Computed values

Sn substituting for Ta in M'-YTaO4 (P2/c) (1 in 4) was studied in DD-RSH-CAM, where its computed largest eigenvalue gap in the neighborhood of the Fermi level equals 4.856 eV, its computed E$_{LUMO}$ − E$_{HOMO}$ equals 0.921 eV, its net μ$_{spin}$ per cell equals 1 Bohr magnetons and its maximum site-projected spin moment equals 0.435 Bohr magnetons. Measurements on YTaO4 (P2/c) find an optical gap of 5.1 eV (at an unstated temperature, from absorption and luminescence, on a powder).
Within r²SCAN, the lanthanum iridium germanide La$_{2}$IrGe$_{3}$ (P6/mmm, hexagonal) is found to have a cell length a of 8.548 Å and a cell length c of 4.354 Å.
Within HSE, a free-standing 2D crystal of BrHHfSe is found to have a cell length a of 3.575 Å and a vertical distance between the top and bottom atoms of 3.630 Å.
AsAuBiPdSr (P4/nmm, tetragonal) was studied in r²SCAN, where its cell length a equals 4.762 Å, its cell length c equals 10.61 Å, its volumetric mass density equals 9.314 g cm⁻³, its mean nearest-neighbor separation equals 2.846 Å and its average distance d$_{avg}$ from Bi to the 5 nearest atoms equals 2.765 Å.
A (111)-oriented surface of molybdenum dioxide (Fm-3m, cubic) (8.5 Å film) was studied in LDA, where its maximum site-projected spin moment equals 1.673 Bohr magnetons.
A (100)-oriented surface of yttrium zirconium germanide YZrGe (P4/nmm, tetragonal) (4.1 Å film) was studied in GGA-PBEsol, where its surface energy equals 1.5 J m-2.
The $\mathrm{Fe_{Ge}}$ defect in post-perovskite magnesium metagermanate (Cmcm, orthorhombic) (16.7% Fe) was studied in GGA-PBEsol, where its computed largest eigenvalue gap in the neighborhood of the Fermi level equals 0.665 eV and its computed E$_{LUMO}$ − E$_{HOMO}$ equals 0.337 eV. When undoped MgGeO3 (Pbca) is measured, the optical gap is 5.68 eV (polycrystal, 295 K, diffuse reflectance).
Within BLYP, the (010) surface of MgTe (Pmmn) (21.0 Å film) is found to have a surface energy of 0.2 J m-2.
The (010) surface of Zr5NbC6 (C2/m) (14.7 Å film) was studied in HSE, where its E$_{vac}$ − E$_{F}$ equals 3.0 eV.
A (100)-oriented surface of Ca-Ni-Ga compound CaNi$_{2}$Ga$_{2}$ (P4/nmm, tetragonal) (4.1 Å film) was studied in HSE (remark: doubtful), where its density of states within about 0.2 eV of the Fermi energy equals 0.291 states/eV per atom.
A (10-10)-oriented surface of Nb-Cu-Al compound Nb$_{2}$Cu$_{3}$Al (P6$_{3}$/mmc, hexagonal) (4.3 Å film) was studied in r²SCAN, where its magnetization M equals 0.0 μ_B/atom.
A (10-10)-oriented surface of rhodium palladium arsenide RhPdAs (P-62m, hexagonal) (5.6 Å film) was studied in mBEEF, where its E$_{vac}$ − E$_{F}$ equals 4.7 eV.